Computed values

Task: estimate the PET-OMat-S (machine-learned potential) result for orthorhombic MoW₂ (No. 69).
Answer: volume per atom 16.0 Å3/atom

Task: estimate the revPBE result for L12 TiZn3 (Pm-3m).
Answer: volume per atom 15.3 Å3/atom
In the lab, it shows a volume of 15.20 Å³/atom (diffraction).

Task: estimate the PET-OMAD-S (machine-learned potential) result for LiZr2Sb3 (P-4m2).
Answer: volume per atom 22.1 Å3/atom

Task: estimate the RPBE result for Li4Zn4AsP3 (P-43m).
Answer: volume per atom 16.9 Å3/atom

Task: estimate the DFT (PBEsol) result for orthorhombic SnZr₂Sr₃O₉ (No. 65).
Answer: volume per atom 13.9 Å3/atom

Task: estimate the PET-OMAD-S (machine-learned potential) result for tetragonal ordered Si₀.₇₅Ge₀.₂₅ (No. 115).
Answer: volume per atom 20.6 Å3/atom

Task: estimate the SevenNet-l3i5+D3(BJ) (machine-learned potential) result for 1T-SnSe2 (P-3m1).
Answer: volume per atom 26.2 Å3/atom
In the lab, SnSe2 (P-3m1) shows a volume of 25.64 Å³/atom (diffraction).

Q: What does SevenNet-0 (machine-learned potential) give for monoclinic ordered Sn₀.₅Ge₀.₅O₂ (No. 14)?
A: The volume per atom is 10.3 Å3/atom.

Task: estimate the PET-MAD-S 1.6 (machine-learned potential) result for orthorhombic Ta₂Hf₂ZrN₅ (No. 44).
Answer: volume per atom 11.3 Å3/atom

Q: What does DFT (LDA) give for chalcopyrite ZnSiP₂ (No. 122)?
A: The volume per atom is 18.3 Å3/atom.

Q: What does CHGNet 0.3.0 (machine-learned potential) give for 6H-ZnS?
A: The volume per atom is 20.2 Å3/atom.
Experimentally, ZnS (4-layer polytype, P63mc) has a volume of 19.81 Å³/atom (diffraction).

Q: What does DFT (PBE) give for monoclinic Al₂Ga₂NAsP₂ (No. 6)?
A: The volume per atom is 19.0 Å3/atom.